Computed values

formula	symmetry	case	method	remark	result	expt.
rhombohedral NaCr8O13	No. 148	-	r2SCAN	-	calculated k-mesh bandgap (can be wider than the actual bandgap, values under 0.1 eV given as 0) 0.00 eV	-
orthorhombic ordered Ge0.125Si0.875	No. 35	at 4.5 GPa	GFN1-xTB (tight binding)	-	softest optical mode frequency at q = 0 (negative if unstable) 79.10 cm^-1	-
cubic ZnSb2	No. 205	-	optB88-vdW	-	atomic volume 25.7 Å3/atom	-
cubic ordered Ge2.5Si0.5N4	No. 216	-3% biaxial strain in the (001) plane	PET-MAD-S 1.6+D3(BJ) (machine-learned potential)	-	atomic volume 9.2 Å3/atom	-
monoclinic CoS2O5	No. 15	-	PBE+U	-	E_form -1.50 eV/atom	-
β-MgPd3	-	-	PBE	-	average DOS within approximately ±0.2 eV of the Fermi level 1.003 states/eV per atom; arithmetic mean of the Voigt and Reuss shear moduli 40.15 GPa; Young's modulus (Voigt–Reuss–Hill average) 109.1 GPa; elastic tensor component C11 155.2 GPa; elastic tensor component C12 114.6 GPa; elastic tensor component C44 63.20 GPa	-
hexagonal SnO2	No. 180	-	PBE	-	atomic volume 22.8 Å3/atom	SnO2 (P42/mnm): volume 11.92 Å³/atom (diffraction)
monoclinic InGaO3	No. 8	-	PBE+D4	-	E_form -1.55 eV/atom	-
Co3Cu	Pmmm	-	PW91	-	average DOS within approximately ±0.2 eV of the Fermi level 1.086 states/eV per atom; Fermi-surface average of v_F 2.837 10⁵ m/s; electron spin polarization in an energy window around E_F -72.71 %; highest spin moment of any atom 1.647 μ_B	-
tetragonal Hf3Si5C8	No. 81	-	r2SCAN	-	harmonic mean of the directional hole effective masses 0.887 m₀	-
trigonal MgSnPbBr6	No. 149	-	HSE06@PBE	-	calculated energy band gap 2.54 eV	-
CaSnO3	Amm2	-	PBE0@PBE	-	calculated energy band gap 4.21 eV	CaSnO3 (Pnma): band gap 4.4 eV (powder, diffuse reflectance)
cubic MoRh3	No. 221	-	PBEsol	-	average DOS within approximately ±0.2 eV of the Fermi level 0.929 states/eV per atom; Fermi-surface average of v_F 3.923 10⁵ m/s; arithmetic mean of the Voigt and Reuss shear moduli 169.5 GPa; Young's modulus (Voigt–Reuss–Hill average) 428.6 GPa; elastic tensor component C11 477.5 GPa; elastic tensor component C12 216.1 GPa	-
rhombohedral Mg2Cd2Zn3O7	No. 160	+2.4% biaxial strain in the (0001) plane	SevenNet-0 (machine-learned potential)	-	strain energy 8.547 meV/atom; mean in-plane normal stress in the tension-positive convention 4.104 GPa	-
rocksalt SnSe	-	-	AM05	-	B_0 54 GPa	SnSe (alpha-SnSe, GeS type, orthorhombic Pnma): bulk modulus 31.1 GPa (synchrotron powder XRD in DAC)
Fe2CoCu	Cmmm	-	EAM (force field)	-	atomic volume 11.7 Å3/atom	-
orthorhombic SeO2	No. 26	+2% biaxial strain in the (001) plane	PBE+D3(BJ)	-	calculated energy band gap 3.34 eV	-
Sn2Si3C4Ge	Cm	-	r2SCAN	-	length of lattice vector a 5.929 Å; unit-cell parameter b 3.424 Å; c 14.43 Å; ρ_calc 5.064 g/cm^3; average nearest-neighbor distance 2.010 Å; angle β between the conventional lattice vectors a and c 97.86 °	-
rhombohedral MgAu4S6	No. 166	-	LDA	-	E_form -0.20 eV/atom	-
trigonal CaMg2As2	No. 164	+1.6% biaxial strain in the (0001) plane	PBEsol	-	calculated lowest direct bandgap 1.362 eV	-
LiAgCl2	Pmn21	-	r2SCAN	-	electron effective mass 0.44 m₀	-
hexagonal GeSb4Te7	-	-2% biaxial strain in the (0001) plane	PBE0@PBE	doubtful: the step to a band edge, which was taken from another method's bands, may not hold here	calculated energy band gap 0.86 eV	GeSb4Te7 (amorphous): optical gap 0.5 eV (film, optical transmission)
hexagonal Gd3Mn2C6	No. 176	-	PBE+U	-	atomic volume 13.2 Å3/atom	-
trigonal ordered GaTe0.25Se0.75	No. 156	-	PBE	-	harmonic mean of the directional hole effective masses 0.146 m₀	-